Computed values

Formula	Space group	Case	measured	Functional	Remark	Result
silver gallium selenide (AgGaSe2)	#115	-	AgGaSe2 (chalcopyrite, I-42d): Debye temperature 156 K	DFT (LDA)	-	c44 27.00 GPa; Poisson's ratio (Hill) 0.367; polycrystalline P-wave velocity 3.971 km/s; speed of sound (shear waves, polycrystal) 1.822 km/s; Debye temperature from elastic wave velocities 213.2 K
MnCu4ZnIn2 intermetallic	#123	-	-	MACE-MPA-0 (machine-learned potential)	doubtful: it relaxed to a cell whose proportions differ from the given one's by over 8%	c44 56.18 GPa; highest Gamma-point phonon wavenumber of the calculated cell 191.4 cm⁻¹; Poisson's ratio (Hill) 0.378; polycrystalline P-wave velocity 4.113 km/s; speed of sound (shear waves, polycrystal) 1.822 km/s; Debye temperature from elastic wave velocities 247.7 K
YZn2Al2 intermetallic	#129	-	-	PET-MAD-S 1.6 (machine-learned potential)	-	c44 42.59 GPa; highest Gamma-point phonon wavenumber of the calculated cell 351.7 cm⁻¹; Poisson's ratio (Hill) 0.278; polycrystalline P-wave velocity 5.277 km/s; speed of sound (shear waves, polycrystal) 2.926 km/s; Debye temperature from elastic wave velocities 368.8 K
hexagonal GaN	-	-	C44 105 GPa (wurtzite), Poisson's ratio 0.183 (298 K), Vickers hardness 12 GPa (295 K), longitudinal speed of sound 8 km/s (wurtzite), transverse speed of sound 4.444 km/s (single crystal, average of measured single-crystal elastic constants), Debye temperature 600 K (298 K)	DFT (r2SCAN)	-	c44 97.09 GPa; Poisson's ratio (Hill) 0.257; Vickers hardness (empirical model) 16.96 GPa; polycrystalline P-wave velocity 7.519 km/s; speed of sound (shear waves, polycrystal) 4.298 km/s; Debye temperature from elastic wave velocities 631.1 K
lanthanum zirconium titanium silicide (La2ZrTiSi2)	#115	-	-	MACE-MPA-0 (machine-learned potential)	-	c44 15.15 GPa; Poisson's ratio (Hill) 0.316; polycrystalline P-wave velocity 3.937 km/s; speed of sound (shear waves, polycrystal) 2.044 km/s; Debye temperature from elastic wave velocities 239.0 K
BaCa2Zn2CdIn	#166	(2,2) superlattice	-	PET-MAD-S 1.6 (machine-learned potential)	-	c44 15.55 GPa; Poisson's ratio (Hill) 0.276; polycrystalline P-wave velocity 3.378 km/s; speed of sound (shear waves, polycrystal) 1.880 km/s; Debye temperature from elastic wave velocities 200.5 K
MoCo3Ni4 intermetallic	#139	-	-	PET-OMat-S (machine-learned potential)	-	c44 135.0 GPa; Poisson's ratio (Hill) 0.297; polycrystalline P-wave velocity 6.063 km/s; speed of sound (shear waves, polycrystal) 3.256 km/s; Debye temperature from elastic wave velocities 482.4 K
Co4PdPtNi6	P3m1	1 + 1 superlattice	-	PET-OMat-S (machine-learned potential)	-	c44 76.36 GPa; Poisson's ratio (Hill) 0.290; polycrystalline P-wave velocity 5.481 km/s; speed of sound (shear waves, polycrystal) 2.979 km/s; Debye temperature from elastic wave velocities 434.7 K
NbRu2Zn intermetallic	#123	-	-	PET-MAD-S 1.6 (machine-learned potential)	-	c44 75.86 GPa; highest Gamma-point phonon wavenumber of the calculated cell 252.1 cm⁻¹; Poisson's ratio (Hill) 0.299; polycrystalline P-wave velocity 5.672 km/s; speed of sound (shear waves, polycrystal) 3.035 km/s; Debye temperature from elastic wave velocities 412.7 K
Pt2Al intermetallic	#139	-	-	EAM (force field)	doubtful: it relaxed to a cell whose proportions differ from the given one's by over 8%	c44 60.56 GPa; Poisson's ratio (Hill) 0.377; polycrystalline P-wave velocity 4.191 km/s; speed of sound (shear waves, polycrystal) 1.864 km/s; Debye temperature from elastic wave velocities 253.1 K
Sr2HgSn	P4/mmm	-	-	PET-MAD-S 1.6 (machine-learned potential)	-	c44 32.76 GPa; Poisson's ratio (Hill) 0.155; polycrystalline P-wave velocity 3.700 km/s; speed of sound (shear waves, polycrystal) 2.363 km/s; Debye temperature from elastic wave velocities 243.9 K
Sc4Hf2TlIn	P4/mmm	1 + 1 superlattice	-	PET-OMat-S (machine-learned potential)	-	c44 62.20 GPa; Poisson's ratio (Hill) 0.254; polycrystalline P-wave velocity 3.995 km/s; speed of sound (shear waves, polycrystal) 2.293 km/s; Debye temperature from elastic wave velocities 266.2 K
magnesium phosphide (MgP2)	#98	-	-	hybrid DFT (HSE06)	-	c44 33.63 GPa; Poisson's ratio (Hill) 0.284
Ir2CoNi intermetallic	#119	-	-	PET-OMat-S (machine-learned potential)	-	c44 159.5 GPa; Poisson's ratio (Hill) 0.274; polycrystalline P-wave velocity 4.976 km/s; speed of sound (shear waves, polycrystal) 2.775 km/s; Debye temperature from elastic wave velocities 394.9 K
strontium calcium tin oxide (Sr3Ca3Sn2O)	#164	(2,2) superlattice	-	MACE-MPA-0 (machine-learned potential)	-	c44 15.49 GPa; Poisson's ratio (Hill) 0.227; polycrystalline P-wave velocity 3.888 km/s; speed of sound (shear waves, polycrystal) 2.309 km/s; Debye temperature from elastic wave velocities 247.2 K
Co2Al2Ga intermetallic	#164	-	-	SevenNet-l3i5 (machine-learned potential)	-	c44 70.16 GPa; highest Gamma-point phonon wavenumber of the calculated cell 379.9 cm⁻¹; Poisson's ratio (Hill) 0.299; polycrystalline P-wave velocity 6.510 km/s; speed of sound (shear waves, polycrystal) 3.488 km/s; Debye temperature from elastic wave velocities 484.9 K
PtAuAg2	R3m	-	-	MACE-MPA-0 (machine-learned potential)	-	c44 26.16 GPa; Poisson's ratio (Hill) 0.371; polycrystalline P-wave velocity 3.465 km/s; speed of sound (shear waves, polycrystal) 1.567 km/s; Debye temperature from elastic wave velocities 204.0 K
LaRh2Si2O	#139	-	-	SevenNet-l3i5 (machine-learned potential)	-	c44 25.13 GPa; highest Gamma-point phonon wavenumber of the calculated cell 440.7 cm⁻¹; Poisson's ratio (Hill) 0.421; polycrystalline P-wave velocity 5.220 km/s; speed of sound (shear waves, polycrystal) 1.932 km/s; Debye temperature from elastic wave velocities 256.2 K
Sc2Os3Co	R-3m	-	-	MACE-MPA-0 (machine-learned potential)	-	c44 74.76 GPa; highest Gamma-point phonon wavenumber of the calculated cell 264.9 cm⁻¹; Poisson's ratio (Hill) 0.327; polycrystalline P-wave velocity 5.191 km/s; speed of sound (shear waves, polycrystal) 2.631 km/s; Debye temperature from elastic wave velocities 348.1 K
FeCoPt2Ni2	P-6m2	1 + 1 superlattice	-	MACE-MPA-0 (machine-learned potential)	-	c44 54.09 GPa; Poisson's ratio (Hill) 0.327; polycrystalline P-wave velocity 4.854 km/s; speed of sound (shear waves, polycrystal) 2.462 km/s; Debye temperature from elastic wave velocities 349.8 K
lanthanum zinc silicide (LaZnSi)	#109	-	-	PET-MAD-S 1.6 (machine-learned potential)	-	c44 34.01 GPa; Poisson's ratio (Hill) 0.257; polycrystalline P-wave velocity 4.326 km/s; speed of sound (shear waves, polycrystal) 2.475 km/s; Debye temperature from elastic wave velocities 289.6 K
HgCu2SbSe4	#121	-	-	PET-MAD-S 1.6 (machine-learned potential)	-	c44 2.85 GPa; highest Gamma-point phonon wavenumber of the calculated cell 188.2 cm⁻¹; Poisson's ratio (Hill) 0.443; polycrystalline P-wave velocity 3.205 km/s; speed of sound (shear waves, polycrystal) 1.026 km/s; Debye temperature from elastic wave velocities 118.3 K
NbS2H	#160	-	-	rVV10	-	c44 12.39 GPa; Poisson's ratio (Hill) 0.257
magnesium aluminum selenide (MgAl2Se4)	#82	-	-	PET-OMAD-S (machine-learned potential)	-	c44 28.26 GPa; Poisson's ratio (Hill) 0.273; polycrystalline P-wave velocity 3.985 km/s; speed of sound (shear waves, polycrystal) 2.226 km/s; Debye temperature from elastic wave velocities 252.5 K
Rb2Pb2AsBi	#156	-	-	PET-MAD-S 1.6 (machine-learned potential)	-	c44 14.63 GPa; highest Gamma-point phonon wavenumber of the calculated cell 154.9 cm⁻¹; Poisson's ratio (Hill) 0.255; polycrystalline P-wave velocity 2.445 km/s; speed of sound (shear waves, polycrystal) 1.401 km/s; Debye temperature from elastic wave velocities 136.8 K
yttrium bismuth oxide (YBiO3)	#164	(2,2) superlattice	-	SevenNet-0 (machine-learned potential)	-	c44 44.78 GPa; Poisson's ratio (Hill) 0.384; polycrystalline P-wave velocity 4.678 km/s; speed of sound (shear waves, polycrystal) 2.032 km/s; Debye temperature from elastic wave velocities 278.3 K
Hg4SeTe3	#156	-	-	SevenNet-l3i5+D3(BJ) (machine-learned potential)	-	c44 7.93 GPa; highest Gamma-point phonon wavenumber of the calculated cell 155.9 cm⁻¹; Poisson's ratio (Hill) 0.404; polycrystalline P-wave velocity 2.531 km/s; speed of sound (shear waves, polycrystal) 1.014 km/s; Debye temperature from elastic wave velocities 105.7 K
CoPtNi intermetallic	#187	-	-	MACE-MPA-0 (machine-learned potential)	-	c44 57.42 GPa; Poisson's ratio (Hill) 0.326; polycrystalline P-wave velocity 4.915 km/s; speed of sound (shear waves, polycrystal) 2.496 km/s; Debye temperature from elastic wave velocities 356.5 K
strontium oxide (SrO)	#194	-	SrO (phase not stated): Poisson's ratio 0.208 (80 K, Hill average of single-crystal elastic constants); SrO (rock salt, Fm-3m): longitudinal speed of sound 5.674 km/s (single crystal, 300 K, Hill average from single-crystal constants, ultrasonic pulse), transverse speed of sound 3.43 km/s (single crystal, 300 K, Hill average from single-crystal constants, ultrasonic pulse), Debye temperature 438.1 K (298 K, from elastic constants, Hill average of single-crystal elastic constants, ultrasonic pulse)	hybrid DFT (HSE06)	-	c44 35.07 GPa; Poisson's ratio (Hill) 0.271; polycrystalline P-wave velocity 5.480 km/s; speed of sound (shear waves, polycrystal) 3.069 km/s; Debye temperature from elastic wave velocities 396.7 K
Pd2Ga3	P-3m1	-	-	PET-OMat-S (machine-learned potential)	-	c44 24.86 GPa; highest Gamma-point phonon wavenumber of the calculated cell 205.5 cm⁻¹; Poisson's ratio (Hill) 0.364; polycrystalline P-wave velocity 4.079 km/s; speed of sound (shear waves, polycrystal) 1.886 km/s; Debye temperature from elastic wave velocities 246.0 K
Ir2GaSn intermetallic	#187	-	-	PET-OMat-S (machine-learned potential)	-	c44 93.64 GPa; highest Gamma-point phonon wavenumber of the calculated cell 187.4 cm⁻¹; Poisson's ratio (Hill) 0.362; polycrystalline P-wave velocity 4.063 km/s; speed of sound (shear waves, polycrystal) 1.890 km/s; Debye temperature from elastic wave velocities 240.2 K
Zn4SeTe3	#160	-	-	Stillinger-Weber (force field)	-	c44 23.62 GPa; highest Gamma-point phonon wavenumber of the calculated cell 307.0 cm⁻¹; Poisson's ratio (Hill) 0.323; polycrystalline P-wave velocity 4.206 km/s; speed of sound (shear waves, polycrystal) 2.151 km/s; Debye temperature from elastic wave velocities 239.4 K